Simulation summary

With OFR2, we obtain for Ni<sub>2</sub>LaSi<sub>2</sub> (space group I4/mmm) an electronic density of states near the Fermi level (within about 0.4 eV) of 0.796 states/eV per atom. With PBEsol, we obtain for ZnS (space group P63mc) a static dielectric constant κ of 9.0. In experiments on ZnS (phase not stated), the static permittivity is 8.3 (300 K). With PBEsol, we obtain for Ga2SiS (space group I-42d) (remark: without LO-TO splitting) a highest-frequency Γ mode without LO–TO splitting of 402 1/cm. Calculations on V<sub>3</sub>NbTa<sub>2</sub>AsP<sub>5</sub> (space group Cm) with HSE06 yield a theoretical bandgap of 0.00 eV. With r2SCAN, we obtain for Al<sub>2</sub>BeTe<sub>3</sub>Se (space group P1) (+3% strain along the [100] axis, no transverse cell relaxation) a static dielectric constant κ of 9.0. With r2SCAN, we obtain for Hg<sub>3</sub>K<sub>6</sub>O (space group C2/m) an electronic density of states near the Fermi level (within about 0.2 eV) of 0.540 states/eV per atom. With LDA, we obtain for BeTe (space group F-43m) (remark: without LO-TO splitting) a highest-frequency Γ mode without LO–TO splitting of 488 1/cm. Experiment gives BeTe (F-43m) a highest zone-centre phonon of 461 cm⁻¹ (film, Raman scattering). With SOGGA11, we obtain for Bi<sub>2</sub>O<sub>2</sub>S (space group P-3m1) ((0001) plane strained biaxially by -1%) a minimum optical phonon frequency ω<sub>min</sub> at the Γ point (imaginary modes negative) of 72.46 1/cm. Calculations on Ba3OS2 (space group P-3m1) with HSE06+BSE yield a n(589 nm) with excitonic effects of 2.400. With PBEsol, we obtain for InGa3P2As2 (space group R3m) a ΔE<sub>f</sub> of -0.28 eV/atom. Calculations on InSc<sub>2</sub>N<sub>3</sub> (space group Immm) with r2SCAN yield a V/N of 11.9 Å³ per atom. With BEEF-vdW, we obtain for Ga<sub>4</sub>CdP<sub>4</sub>Se (space group R3m) a harmonic mean of the directional hole effective masses of 0.230 m0. Calculations on Zn<sub>2</sub>Ni<sub>4</sub>ScYSr<sub>2</sub> (space group C222) with PET-OMat-S (machine-learned potential) yield a Hill shear modulus of 24.03 GPa, an E<sub>VRH</sub> of 63.92 GPa, a ν<sub>H</sub> of 0.330, a longitudinal wave velocity of the polycrystalline aggregate of 4.123 km/s, a S-wave velocity of the polycrystalline material of 2.078 km/s and a θ<sub>D</sub> from the mean sound velocity of 255.0 K. Calculations on HfY<sub>2</sub>MgO<sub>6</sub> (space group R3) with r2SCAN+rVV10 yield a V/N of 12.6 Å³ per atom. With PBEsol, we obtain for CuNiTa (space group P-6m2) a θ<sub>D</sub> from the mean sound velocity of 356.0 K. With AM05, we obtain for Zn<sub>2</sub>YBaGe<sub>2</sub> (space group P-3m1) an electronic density of states near the Fermi level (within about 0.2 eV) of 0.621 states/eV per atom. With r2SCAN, we obtain for YLiS<sub>2</sub> (space group R-3m) a theoretical bandgap of 2.36 eV. Calculations on SnO<sub>2</sub> (space group Ama2) with HSE06 yield a theoretical bandgap of 3.97 eV. When SnO2 (P42/mnm) is measured, the optical gap is 3.63 eV (powder, diffuse reflectance). With r2SCAN, we obtain for TaLa<sub>2</sub>NaS<sub>5</sub>O (space group P1) an average S nearest-neighbor distance of 2.464 angstrom. With r2SCAN+rVV10, we obtain for BaSrGe4P4 (space group P2/m) a V/N of 22.6 Å³ per atom. With SevenNet-l3i5 (machine-learned potential), we obtain for AlPd (space group P2<sub>1</sub>3) a minimum optical phonon frequency ω<sub>min</sub> at the Γ point (imaginary modes negative) of 106.1 1/cm. Calculations on Zn<sub>2</sub>RuY<sub>3</sub> (space group P4/mmm) with PBEsol yield an electronic density of states near the Fermi level (within about 0.2 eV) of 0.807 states/eV per atom. With r2SCAN, we obtain for Cr<sub>4</sub>MnNiSe<sub>8</sub> (space group F-43m) (remark: doubtful) a density of 5.479 g/cc, a mean nearest-neighbour distance of 2.455 angstrom, a length of lattice vector a of 10.49 angstrom and an average distance from the Ni site to its 4 nearest neighbors of 2.385 angstrom. Calculations on LiVSe3 (space group Cm) with BEEF-vdW yield a ΔE<sub>f</sub> of -0.66 eV/atom. Calculations on B<sub>2</sub>AsSb (space group P-4m2) (ε_[001] = -2.25%, uniaxial) with HSE06 yield a theoretical minimum vertical band gap of 1.249 eV. Calculations on Mn<sub>2</sub>WSi (space group Fm-3m) with LDA yield a V/N of 11.6 Å³ per atom. Calculations on AuPtBa<sub>2</sub> (space group Amm2) with PET-OMat-S (machine-learned potential) yield a V/N of 32.6 Å³ per atom. Calculations on Na<sub>2</sub>RbH<sub>3</sub> (space group Immm) with PET-MAD-S 1.6 (machine-learned potential) yield a ΔE<sub>f</sub> of -0.24 eV/atom. Calculations on Ga<sub>2</sub>InP<sub>3</sub> (space group C222<sub>1</sub>) with r2SCAN+rVV10 yield a theoretical minimum vertical band gap of 1.685 eV. With r2SCAN+D3(BJ), we obtain for LiSe<sub>8</sub> (space group C2/m) a theoretical bandgap of 0.00 eV. Calculations on Cu<sub>2</sub>MgCa<sub>3</sub> (space group P4/mmm) ((100) plane strained biaxially by +1%) with PBEsol yield an electronic density of states near the Fermi level (within about 0.2 eV) of 0.827 states/eV per atom, a strain energy of 0.963 meV per atom and an average in-plane stress (tensile positive) of 0.605 GPa. Calculations on SnPbSSe (space group Pmm2) with r2SCAN yield a ΔE<sub>f</sub> of -0.53 eV/atom.